DFT results

Experimentally, bulk MgTa2O6 (P42/mnm) has a band gap of 4.28 eV (absorption edge in optical transmission). HSE06@PBE gives the (001) surface of MgTa2O6 in P42/mnm (9.2 Å film) a calculated band gap of 4.59 eV.

GGA-PBE gives Be₃ZnSTe₂Se in Cm, monoclinic a formation energy of -0.55 eV per atom.

GGA-PBE gives a P-for-N substitution (site 2 of 4) in ordered Hf₀.₅Zr₀.₅N in P6̄m2, hexagonal (12.5% P) a density of states within about 0.4 eV of the Fermi level of 0.267 states/eV per atom.

GGA-PBEsol gives Y3AlO6 in Cm a lattice constant a of 13.20 Å, a lattice constant b of 3.457 Å, a lattice constant c of 6.097 Å, a density of 4.658 g/cm³, a mean distance to the nearest neighbour of 2.010 Å and a β of the conventional cell of 92.96 °.

As measured, ZrN (Fm-3m) has a work function of 3.9 eV. LDA gives the (001) surface of rocksalt zirconium nitride in Fm3̄m, cubic (11.5 Å film) a work function of 2.74 eV.

r²SCAN predicts that a Pb-for-Al substitution (site 4 of 5) in GaAl₅As₆ in Cm, monoclinic (20% Pb) has a lattice constant a of 15.29 Å, a lattice constant b of 4.061 Å, a lattice constant c of 9.843 Å, a mean distance from the doped site to its 4 nearest neighbours of 2.755 Å and a change in volume per atom of 7.033 %.

AM05 gives Hf₂TiVO₈ in P1̄, triclinic a magnetic moment of 0.08 μB per atom.

GGA-PBE predicts that Se substituting for P (next to 1 B) in GaB2P3 in P3m1 (1 in 12) (remark: doubtful: it includes the strain energy of another functional's geometry) has a substitution energy of 0.83 eV.

rVV10 predicts that a P-for-S substitution (site 4 of 9) in Hf₃Zr₂S₉Se in Cm, monoclinic (1 in 18) has a lattice constant a of 32.07 Å, a lattice constant b of 3.685 Å, a lattice constant c of 5.847 Å, a mean distance from the doped site to its 3 nearest neighbours of 2.577 Å and a change in volume per atom of -0.787 %.

In experiments on bulk Cu2O (Pn-3m), the band gap is 2.2 eV (direct). RPBE gives the (111) surface of cuprite (copper(I) oxide) (9.8 Å film) a calculated smallest direct gap of 0.569 eV.

r2SCAN0 predicts that As substituting for S (site 6 of 6) in LiScS2 in P3m1 (1 in 18) has a calculated widest gap near the Fermi level of 2.426 eV, a calculated gap between filled and empty levels of 2.426 eV, a net spin moment of the cell of 1 μB and a largest spin moment on one atom of 0.354 μB.

WC gives Ag₁₀P₂S₈ICl₃ in Cm, monoclinic an electron effective mass of 0.21 electron masses.

PBE+D3(BJ) predicts that NbW₃Te₈ in Pm, monoclinic has a lattice constant a of 6.364 Å, a lattice constant b of 3.505 Å and a lattice constant c of 13.29 Å.

r²SCAN gives the (010) surface of ordered CaSn₀.₅Ge₀.₅ in Amm2, orthorhombic (4.6 Å film) an electron affinity of 2.67 eV.

r2SCAN+rVV10 predicts that the (112̄0) surface of ordered HgSe₀.₅Te₀.₅ in R3m, rhombohedral (11.2 Å film) (remark: doubtful: it includes the strain energy of another functional's geometry) has a surface energy of 0.25 J/m².

r2SCAN+D4 gives a Cd-for-Tl substitution in TlIn in R3̄m, rhombohedral (25% Cd) a density of states within about 0.4 eV of the Fermi level of 0.423 states/eV per atom.

As measured, undoped AlP (sphalerite, F-43m) has a band gap of 2.5 eV (298 K). LDA gives a neutral Al vacancy in wurtzite aluminum phosphide (36-atom cell) (remark: doubtful: the moment doesn't fit the electron count, so bands are partly filled on this k-mesh) a calculated widest gap near the Fermi level of 1.589 eV and a calculated gap between filled and empty levels of 0.000 eV.

PET-MAD-S 1.6 (machine-learned potential) gives In5AlN4As2 in Cm a volume of 18.0 Å³ per atom.

When InSb (zinc blende, F-43m) is measured, the work function is 4.77 eV. r²SCAN predicts that the (100) surface of β-tin-type indium antimonide in I4̄m2, tetragonal (9.0 Å film) has a work function of 4.58 eV.

When BiTeCl (P63mc) is measured, the work function is 6.2 eV ((001) face, 300 K, secondary photoelectron cutoff). r2SCAN+D3(BJ) predicts that an isolated sheet of bismuth tellurochloride in P6₃mc, hexagonal (4 layers) (remark: doubtful) has a work function of 7.10 eV.

r²SCAN predicts that a neutral Ga vacancy (site 1 of 5) in Ga₅AlSb₆ in P3m1, trigonal (36-atom cell, from the pure elements) has a formation energy of 2.37 eV.

When CdO (Fm-3m) is measured, the mean surface energy is 0.5 J/m² (rough surface enthalpy from heat of dissolution of powder, heat of solution calorimetry). MACE-MPA-0 (machine-learned potential) predicts that the (110) surface of zincblende cadmium oxide (5.4 Å film) has a surface energy of 0.75 J/m².

HSE gives an isolated sheet of Ge₃H (with F for the outermost H) a calculated band gap of 0.94 eV.

LDA gives the (001) surface of GeSi₂ in C2/m, monoclinic (13.5 Å film, hydrogen-capped) an electron affinity of 3.55 eV.